{"formula": "Cs3Sb2I9", "sg": "P-3m1", "xc": "r2SCAN+rVV10", "magnetic moment [μB per atom]": 0.00}
{"formula": "wurtzite BeTe", "sg": "P63mc", "xc": "HSE06 hybrid DFT", "theoretical least direct gap [eV]": 3.53, "lab value": "BeTe (F-43m): smallest direct gap = 4.2 eV"}
{"formula": "Sn3Ge2As2Te5", "sg": "Cm", "xc": "rev-vdW-DF2", "density [g/cm³]": 6.14}
{"formula": "PbI2 (lead diiodide)", "sg": "C2/m", "xc": "DFT (PBE)", "volume [Å³ per atom]": 48.8, "lab value": "PbI2 (R-3m): volume = 41.84 Å³/atom (diffraction)"}
{"formula": "MoTe2 (molybdenum(IV) telluride)", "sg": "P3m1", "xc": "r2SCAN+D4", "volume [Å³ per atom]": 26.5, "lab value": "MoTe2 (P63/mmc): volume = 24.96 Å³/atom (diffraction)"}
{"formula": "MnNb3O6", "sg": "Immm", "xc": "r2SCAN meta-GGA", "size of the spin polarisation at Fermi level [%]": 65}
{"formula": "Ir2PoI5", "sg": "P1", "case": "spin-unpolarized", "xc": "r2SCAN+rVV10", "density [g/cm³]": 7.74, "cohesive energy [eV/atom]": 3.27}
{"formula": "FeGe", "sg": "I-4m2", "xc": "r2SCAN meta-GGA", "density [g/cm³]": 7.01, "energy above competing phases [meV/atom]": 389, "cohesive energy [eV/atom]": 3.93, "states at Fermi level [per eV per atom]": 0.47}
{"formula": "KY2CuS4", "sg": "Cmcm", "xc": "r2SCAN meta-GGA", "density [g/cm³]": 3.73, "energy above competing phases [meV/atom]": -23, "cohesive energy [eV/atom]": 5.03}
{"formula": "Li2CoSnO4", "sg": "I-4m2", "xc": "r2SCAN+U", "volume [Å³ per atom]": 9.7}
{"formula": "Li2UN2", "sg": "P-3m1", "xc": "r2SCAN meta-GGA", "density [g/cm³]": 7.92, "energy above competing phases [meV/atom]": 42, "cohesive energy [eV/atom]": 4.74, "states at Fermi level [per eV per atom]": 0.20}
{"formula": "Ni4Al3", "sg": "R-3", "xc": "r2SCAN meta-GGA", "magnetic moment [μB per atom]": 0.00}